r²SCAN+rVV10 run on MnPu₂RbSe₄ [Cmcm, no. 63] finished: enthalpy of formation = -1.6 eV atom⁻¹
r²SCAN run on ScY₃ [P6̄m2, no. 187] finished: enthalpy of formation = 0.0 eV atom⁻¹
r²SCAN run on Ga₂MgPd₂Sr [P3̄m1, no. 164] finished: enthalpy of formation = -0.7 eV atom⁻¹
r²SCAN run on Mn₂NaSe₃ [P3̄m1, no. 164] finished: enthalpy of formation = -1.0 eV atom⁻¹
r²SCAN run on CGa₄N₃Zr₈ [P3̄m1, no. 164] finished: enthalpy of formation = -1.2 eV atom⁻¹
r²SCAN run on Ca3Mg4Sn4 [Immm] finished: enthalpy of formation = -0.6 eV atom⁻¹
r²SCAN run on CaLaRuY₂ [P4/mmm, no. 123] finished: enthalpy of formation = -0.2 eV atom⁻¹
r²SCAN run on Al₄Au₃PdY₂ [P4̄m2, no. 115] finished: enthalpy of formation = -0.8 eV atom⁻¹
r²SCAN run on AuBa₈Pt₄ [Cm, no. 8] finished: enthalpy of formation = -0.7 eV atom⁻¹
r²SCAN+rVV10 run on ordered ScBr₁.₅Cl₀.₅ [C2/m, no. 12] finished: enthalpy of formation = -1.9 eV atom⁻¹
r²SCAN run on CeGa2 [P6/mmm] finished: enthalpy of formation = -0.7 eV atom⁻¹; vs experimental value: formation enthalpy -213.3 kJ/mol (high-temperature direct synthesis calorimetry)
r²SCAN+rVV10 run on Br₉Cs₃Cu₂Sn [P3̄m1, no. 164] finished: enthalpy of formation = -1.2 eV atom⁻¹
r²SCAN run on Sr3Ni3Zn [Cmcm] finished: enthalpy of formation = 0.0 eV atom⁻¹
r²SCAN run on Ba2Rh4Sb3As [P-4m2] finished: enthalpy of formation = -0.8 eV atom⁻¹
r²SCAN+rVV10 run on C₃H₁₀N₁₀O₂ [P1̄, no. 2] finished: enthalpy of formation = -0.1 eV atom⁻¹
r²SCAN+U run on CrPuO3 [Pnma] finished: enthalpy of formation = -3.0 eV atom⁻¹
r²SCAN run on La2YNi4Ga2 [C2/m] finished: enthalpy of formation = -0.5 eV atom⁻¹
r²SCAN+rVV10 run on Na2MgSiSe4 [I-4] finished: enthalpy of formation = -1.1 eV atom⁻¹
r²SCAN run on Y6Au5Ga [Immm] finished: enthalpy of formation = -0.9 eV atom⁻¹
r²SCAN run on La₂Mg₇ [R3̄m, no. 166] finished: enthalpy of formation = -0.1 eV atom⁻¹
r²SCAN run on Mg₃OSc₆ [R3̄m, no. 166] finished: enthalpy of formation = -0.6 eV atom⁻¹
r²SCAN+rVV10 run on Cl₂₉Cs₁₁Tl₆ [C2/m, no. 12] finished: enthalpy of formation = -1.7 eV atom⁻¹
r²SCAN run on Fe₂Sc₇Se₂ [Imm2, no. 44] finished: enthalpy of formation = -0.7 eV atom⁻¹
r²SCAN run on AlCuO₂ [I4̄2d, no. 122] finished: enthalpy of formation = -2.1 eV atom⁻¹